Calculated properties

La2Ni4CoSi3 (P-4m2)
functional: DFT (r2SCAN)
magnetization M: 0.23 Bohr magnetons per atom

Cu₂NiO₂ (C2/c), collinear uudd ordering
functional: hybrid DFT (HSE06)
magnetization M: 0.00 Bohr magnetons per atom

Pb3S2Te (Immm)
functional: PET-OMAD-S (machine-learned potential)
lowest optical-branch frequency at the BZ center (negative for an imaginary mode): -44.82 cm^-1

PSeSiTeY₄ (Imma), C2/m ordered phase, 50% dissimilar pairs
functional: SevenNet-0 (machine-learned potential)
enthalpy of formation: -1.46 eV atom⁻¹

211 MAX phase AlCZr₂
functional: DFT (r2SCAN)
bulk modulus B0: 131 GPa

tantalum(IV) carbide (P-62m)
functional: DFT (r2SCAN)
enthalpy of formation: -0.22 eV atom⁻¹
lab value: TaC (Fm-3m): formation enthalpy = -144.1 kJ/mol, or -0.7467 eV/atom (298 K)

C₄TaTi₂V₃ (P-3m1)
functional: optB86b-vdW
remark: doubtful: it includes the strain energy of another functional's geometry
enthalpy of formation: -0.52 eV atom⁻¹

BaPtS₆Te (P-31m)
functional: MS2
remark: doubtful: it includes the strain energy of another functional's geometry
enthalpy of formation: -0.40 eV atom⁻¹

cadmium monosulfide (R3m), +1.5% uniaxial deformation along [1-100]
functional: DFT (LDA)
hole effective mass mh* harmonically averaged over directions: 0.332 mₑ
ΔE vs. the undeformed cell: 0.842 meV per atom
longitudinal stress in uniaxial tension (+) or compression (−): 0.778 GPa
lab value: unstrained CdS (phase not stated): hole mass = 0.81 m_e (1.7 K, cyclotron resonance)

carbon dioxide (Pnma)
functional: MACE-MPA-0+D3(BJ) (machine-learned potential)
remark: doubtful: it relaxed to a cell whose proportions differ from the given one's by over 8%
atomic volume: 18.0 Å3/atom
lab value: CO2 (Pa-3): volume = 14.82 Å³/atom (150 K, diffraction)

HfMgPtZn (P4₂/mmc), +3.6% equibiaxial strain in (001)
functional: LDA (VWN)
density of states N(E) averaged over approximately EF ± 0.2 eV: 0.448 states/eV per atom

GaMgNiO₄ (Imma)
functional: BEEF-vdW
magnetization M: 0.14 Bohr magnetons per atom

cinnabar (mercury(II) sulfide)
functional: TASK
calculated minimum direct band gap: 2.266 eV
lab value: band gap = 2.0 eV

BaZn2O3 (Immm), on the lattice of SrZn2O3
functional: hybrid DFT (HSE06)
calculated energy gap: 3.38 eV

ordered AgAlS₁.₅Te₀.₅ (C2)
functional: DFT (PBEsol)
remark: without LO-TO splitting
highest Γ-point phonon frequency: 425 cm^-1

Ta2In2O2BrCl7 (P1)
functional: r2SCAN+rVV10
atomic volume: 24.0 Å3/atom

AlCu₄Li (C2/m)
functional: DFT (PBEsol)
atomic volume: 11.9 Å3/atom

cubic TiS2 (Fd-3m), -0.8% uniaxial strain along [001]
functional: DFT (r2SCAN)
mass per unit volume: 3.162 g cm⁻³
mean distance to the closest neighbouring atom: 2.422 Å
min. S–1NN distance: 2.422 Å
maximum distance from S to its first-shell neighbors: 2.429 Å
average transverse strain: 0.247 %
lab value: unstrained TiS2 (hexagonal, P-3m1): density = 3.22 g/cm³

Ba₂NiPtSe₆ (Fm-3m)
functional: SCAN
density of states N(E) averaged over approximately EF ± 0.2 eV: 0.843 states/eV per atom

titanium tritelluride (P4/mmm)
functional: DFT (r2SCAN)
remark: doubtful
mean Fermi velocity ⟨vF⟩: 7.813 10⁵ m/s

Pt2PdSe6 (P-31m), P-31m order with 33% unlike pairs
functional: HSE06+D3(BJ)
calculated energy gap: 0.00 eV

Ba₃O₂P₂S₆ (P-3m1)
functional: MACE-MPA-0 (machine-learned potential)
enthalpy of formation: -1.68 eV atom⁻¹

Ca₂Cu₂O₂S₂Zn (I4/mmm)
functional: MACE-MPA-0 (machine-learned potential)
elastic stiffness constant C44: 32.48 GPa
ν_VRH: 0.279
longitudinal sound velocity vl (polycrystalline): 5.495 km s⁻¹
vt (polycrystal): 3.041 km s⁻¹
ΘD (elastic): 410.7 K

MnFe2Ge3 (Cmmm)
functional: PET-OMat-S (machine-learned potential)
bulk modulus B0: 136 GPa

Ge₂PdPtV₂ (Pmc2₁)
functional: MACE-MPA-0 (machine-learned potential)
remark: not the ground state; without LO-TO splitting
highest Γ-point phonon frequency: 243 cm^-1

LiSb3O4F2 (Amm2)
functional: B1WC
atomic volume: 15.3 Å3/atom

C₄H₆N₄O₄ (R-3), at 2 gigapascals
functional: MACE-MPA-0+D3(BJ) (machine-learned potential)
atomic volume: 9.0 Å3/atom
lab value: C4H6N4O4 (R-3) at ambient pressure: volume = 9.41 Å³/atom (293 K, diffraction)

CdMg₃O₇Zn₃ (R3m)
functional: DFT (r2SCAN)
lattice parameter along the a axis: 3.260 Å
cell parameter along the c axis: 56.70 Å
mass per unit volume: 4.710 g cm⁻³
mean distance to the closest neighbouring atom: 1.979 Å
min. O–1NN distance: 1.948 Å
maximum distance from O to its first-shell neighbors: 2.213 Å

Cd₃SSe₂ (P3m1)
functional: PET-OMAD-S+D3(BJ) (machine-learned potential)
atomic volume: 26.1 Å3/atom

CaEuFe4Si4 (Cmmm)
functional: DFT (PBEsol)
atomic volume: 15.0 Å3/atom

C₈H₆Se₂ (P2₁/c), at 2 gigapascals
functional: rVV10
remark: doubtful: two programs disagree under rVV10
conduction-band effective mass: 1.70 mₑ

Ti5Ru6 (Immm)
functional: DFT (PBEsol)
atomic volume: 14.7 Å3/atom